{"compound": "LaAgZnAl2", "space_group": "No. 119", "method": "DFT (r2SCAN)", "intrinsic resistivity at 300 K [uOhm cm]": 15.3}
{"compound": "Pd3Zn", "space_group": "No. 187", "system": "on the lattice of Cu3Zn", "method": "DFT (r2SCAN)", "intrinsic resistivity at 300 K [uOhm cm]": 2.9}
{"compound": "Hf2Ge", "space_group": "I4/mcm", "system": "+4.5% uniaxial strain along [100], other dimensions held", "method": "DFT (PBEsol)", "intrinsic resistivity at 300 K [uOhm cm]": 27.7, "experiment": "unstrained Hf2Ge (I4/mcm): resistivity = 40 μΩ cm (polycrystal, 293 K, four-probe)"}
{"compound": "HfTiCN", "space_group": "No. 31", "method": "DFT (PBEsol)", "intrinsic resistivity at 300 K [uOhm cm]": 28.0}
{"compound": "LaHfN2", "space_group": "No. 166", "method": "DFT (r2SCAN)", "intrinsic resistivity at 300 K [uOhm cm]": 21.6}
{"compound": "IrPdCuGa", "space_group": "F-43m", "method": "DFT (r2SCAN)", "intrinsic resistivity at 300 K [uOhm cm]": 5.0}
{"compound": "Y2PtZn", "space_group": "No. 38", "method": "DFT (r2SCAN)", "intrinsic resistivity at 300 K [uOhm cm]": 41.1}
{"compound": "MgScS2", "space_group": "No. 166", "method": "DFT (PBEsol)", "intrinsic resistivity at 300 K [uOhm cm]": 28.8}
{"compound": "TaNb2MoP4", "space_group": "Pmm2", "method": "DFT (PBEsol)", "intrinsic resistivity at 300 K [uOhm cm]": 37.2}
{"compound": "CdZrNi2", "space_group": "P4/mmm", "method": "DFT (r2SCAN)", "intrinsic resistivity at 300 K [uOhm cm]": 29.0}
{"compound": "Nb6CN5", "space_group": "No. 155", "method": "DFT (PBEsol)", "intrinsic resistivity at 300 K [uOhm cm]": 19.8}
{"compound": "TaCu", "space_group": "No. 63", "method": "DFT (PBEsol)", "intrinsic resistivity at 300 K [uOhm cm]": 35.5}
{"compound": "Ta2VSi6", "space_group": "No. 21", "method": "DFT (r2SCAN)", "intrinsic resistivity at 300 K [uOhm cm]": 36.0}
{"compound": "CuSn2Sb", "space_group": "No. 166", "system": "on the lattice of AuSn2Sb", "method": "DFT (PBEsol)", "intrinsic resistivity at 300 K [uOhm cm]": 25.9}
{"compound": "Ti4RuCu", "space_group": "No. 123", "system": "on the lattice of Ti4RuAg", "method": "DFT (PBEsol)", "intrinsic resistivity at 300 K [uOhm cm]": 21.2}
{"compound": "diniobium nitride", "space_group": "No. 58", "method": "DFT (PBEsol)", "intrinsic resistivity at 300 K [uOhm cm]": 18.0, "experiment": "Nb2N (β, hexagonal close-packed, P63/mmc): resistivity = 142 μΩ cm"}
{"compound": "SrPdAl3", "space_group": "No. 107", "method": "DFT (r2SCAN)", "intrinsic resistivity at 300 K [uOhm cm]": 13.9}
{"compound": "Au3Ag3Al2", "space_group": "No. 189", "method": "DFT (r2SCAN)", "intrinsic resistivity at 300 K [uOhm cm]": 11.4}
{"compound": "orthorhombic NiGe", "space_group": "Pnma", "method": "DFT (PBEsol)", "intrinsic resistivity at 300 K [uOhm cm]": 10.5, "experiment": "NiGe (Pnma): resistivity = 15 μΩ cm (film)"}
{"compound": "Ag3Te2", "space_group": "P-3m1", "method": "DFT (r2SCAN)", "intrinsic resistivity at 300 K [uOhm cm]": 34.3}
{"compound": "RhAg", "space_group": "No. 164", "method": "DFT (PBEsol)", "intrinsic resistivity at 300 K [uOhm cm]": 11.1}
{"compound": "BaPtGa2", "space_group": "No. 166", "method": "DFT (PBEsol)", "intrinsic resistivity at 300 K [uOhm cm]": 59.1}
{"compound": "Ru5Ni", "space_group": "No. 187", "system": "on the lattice of Ru5Pt", "method": "DFT (PBEsol)", "intrinsic resistivity at 300 K [uOhm cm]": 12.8}
{"compound": "Y2AuO2", "space_group": "No. 139", "method": "DFT (r2SCAN)", "intrinsic resistivity at 300 K [uOhm cm]": 20.9}
{"compound": "CaRh3Ga2", "space_group": "No. 191", "system": "on the lattice of LaRh3Ga2", "method": "DFT (r2SCAN)", "intrinsic resistivity at 300 K [uOhm cm]": 20.5}
{"compound": "ScPdGa", "space_group": "P-6m2", "method": "DFT (PBEsol)", "intrinsic resistivity at 300 K [uOhm cm]": 50.2}
{"compound": "TiTaHfRu3", "space_group": "No. 156", "system": "on the lattice of TiTaNbRu3", "method": "DFT (r2SCAN)", "intrinsic resistivity at 300 K [uOhm cm]": 21.6}
{"compound": "TaW2", "space_group": "No. 65", "method": "DFT (r2SCAN)", "intrinsic resistivity at 300 K [uOhm cm]": 4.3}
{"compound": "CaPt3Si", "space_group": "I4mm", "method": "DFT (PBEsol)", "intrinsic resistivity at 300 K [uOhm cm]": 17.7}
{"compound": "AuPd5As", "space_group": "No. 123", "method": "DFT (PBEsol)", "intrinsic resistivity at 300 K [uOhm cm]": 7.9}
{"compound": "Y2CoGa3", "space_group": "No. 8", "method": "DFT (PBEsol)", "intrinsic resistivity at 300 K [uOhm cm]": 61.6}
{"compound": "Sr4ZnAl", "space_group": "P4/mmm", "method": "DFT (r2SCAN)", "intrinsic resistivity at 300 K [uOhm cm]": 42.6}